DFT results

[GGA-PBEsol] Hg2Sb2Se5S, 2D sheet: hole mass (harmonic mean over directions) = 0.233 m_e, energy of mixing from HgSbS3 and HgSbSe3 as such sheets = 1.227 meV/atom
[DFT-LDA] PbSnI4 in P2/m: hole mass (harmonic mean over directions) = 0.661 m_e
[GGA-PBEsol] Ce3ZrO8 in Pm-3m: hole mass (harmonic mean over directions) = 2.287 m_e, shear modulus (Hill average) = 84.28 GPa, Young's modulus (Hill average) = 222.5 GPa, highest zone-centre vibration of the computed cell = 601.3 cm⁻¹, Poisson's ratio (Hill average) = 0.320, longitudinal speed of sound in a polycrystal = 6.712 km/s
[r²SCAN+rVV10] β-lithium sulfate (remark: doubtful): hole mass (harmonic mean over directions) = 6.824 m_e
[PW91] Sr6AlInN6 in P-6 (remark: doubtful): hole mass (harmonic mean over directions) = 1.612 m_e
[AM05] K2ReI4Cl2 in I4/mmm (remark: doubtful): hole mass (harmonic mean over directions) = 1.744 m_e
[r²SCAN+D3(BJ)] In3GaTe4 in Pm: hole mass (harmonic mean over directions) = 0.184 m_e
[GLLB-SC] 4H-gallium selenide: hole mass (harmonic mean over directions) = 0.325 m_e [measured: GaSe (P63mc): hole mass 1.33 m_e (film, 2 layers, in the basal plane, room-temperature ARPES)]
[PBE+D3(BJ)] SnGeS4 in I-4: hole mass (harmonic mean over directions) = 0.582 m_e
[rev-vdW-DF2] rhombohedral germanium selenide, 2D sheet, 2-layer stack: hole mass (harmonic mean over directions) = 1.402 m_e
[AM05] In3SbS4 in I-43m (remark: doubtful: the gap is so narrow that the bands may be inverted): hole mass (harmonic mean over directions) = 0.407 m_e
[GGA-PBEsol] Li2TaNbO6 in R-3: hole mass (harmonic mean over directions) = 1.686 m_e, shear modulus (Hill average) = 99.37 GPa, Young's modulus (Hill average) = 243.6 GPa, elastic constant C11 = 269.9 GPa, elastic constant C12 = 51.66 GPa